First-principles data

Li4Hf3TiRh4Pb4 in P-43m; r2SCAN; ΔHf: -0.54 eV atom⁻¹
ordered PtSe1.5Te0.5 in C2/m; rev-vdW-DF2; ΔHf: -0.36 eV atom⁻¹
monoclinic lanthanum oxyorthosilicate; r2SCAN; ΔHf: -3.61 eV atom⁻¹
La2Ir4InGa3 in P-4m2; WC; ΔHf: -0.63 eV atom⁻¹
Co2Ni3Cu in P-3m1; SOGGA (remark: doubtful: it includes the strain energy of another functional's geometry); ΔHf: 0.05 eV atom⁻¹
MgYAuCu in F-43m; PBEsol; ΔHf: -0.48 eV atom⁻¹
Ti2Pt2S6TeSe in P1; rVV10; ΔHf: -0.84 eV atom⁻¹
NbMo3Ir6Co6 in Imm2; PBEsol; ΔHf: -0.26 eV atom⁻¹
Ca2AgGa3Ge4 in P-4m2; mBEEF (remark: doubtful: it includes the strain energy of another functional's geometry); ΔHf: -0.28 eV atom⁻¹
Cd4HgS3Se2 in Imm2; LDA (remark: doubtful: it includes the strain energy of another functional's geometry); ΔHf: -0.54 eV atom⁻¹
Zn2CdS3 in Cmc2_1; SevenNet-0 (machine-learned potential); ΔHf: -0.75 eV atom⁻¹
TiMoS4 in Cm, sheet, 1 layer; r²SCAN+D3(BJ); ΔHf: -1.11 eV atom⁻¹
NaTaN2 in I-42d; HSE06; ΔHf: -0.94 eV atom⁻¹
Pd4Cd4Ag in Imm2; r2SCAN; ΔHf: -0.30 eV atom⁻¹
Rb4PtAs2 in R-3m; r2SCAN; ΔHf: -0.50 eV atom⁻¹
Co2NiCu in I-4m2; PBEsol; ΔHf: 0.09 eV atom⁻¹
Co2NiSi3 in P-3m1; r2SCAN; ΔHf: -0.28 eV atom⁻¹
TaNbAgS4 in P3m1; MACE-MPA-0 (machine-learned potential) (remark: doubtful: it includes the strain energy of another functional's geometry); ΔHf: -0.87 eV atom⁻¹
Sr8S2TeSe5 in Immm; rMS-RPBEl (remark: doubtful: it includes the strain energy of another functional's geometry); ΔHf: -2.04 eV atom⁻¹
Ag3Au3O4 in R-3m; AM05; ΔHf: 0.08 eV atom⁻¹
FeRhNi2 in P4/mmm; HSE06 (remark: doubtful: it includes the strain energy of another functional's geometry); ΔHf: -0.28 eV atom⁻¹
Sn3Pb3O8 in Pm; r2SCAN; ΔHf: -1.16 eV atom⁻¹
CsAlH2 in Cmcm; r2SCAN; ΔHf: -0.27 eV atom⁻¹
IrSnSe4 in C2/m, nanosheet, 1-layer; rVV10; ΔHf: -0.15 eV atom⁻¹
SrHOCl in P63mc; r2SCAN; ΔHf: -2.35 eV atom⁻¹
AuSn2 in C2/c; PET-OMAD-S (machine-learned potential); ΔHf: -0.13 eV atom⁻¹; vs lab value: AuSn2 (Pbca): formation enthalpy -10.14 kcal/mol (298.15 K)
cubic barium disilicide; r2SCAN; ΔHf: -0.44 eV atom⁻¹; vs lab value: BaSi2 (Pnma): formation enthalpy -140 kJ/mol (powder, Knudsen effusion vapour pressures)
ZrSnPtSe3Te3 in Cm; r²SCAN+D3(BJ); ΔHf: -0.60 eV atom⁻¹
ZrPtGe in P6_3mc; HSE06 (remark: doubtful: it includes the strain energy of another functional's geometry); ΔHf: -1.14 eV atom⁻¹
ZrTi2NiSi4 in Pm; HSE06; ΔHf: -0.62 eV atom⁻¹
GaAlAsSb in R3m; PET-MAD-S 1.6 (machine-learned potential); ΔHf: -0.35 eV atom⁻¹
Cu3AgMo2Te8 in F222; SG4 (remark: doubtful: it includes the strain energy of another functional's geometry); ΔHf: 0.01 eV atom⁻¹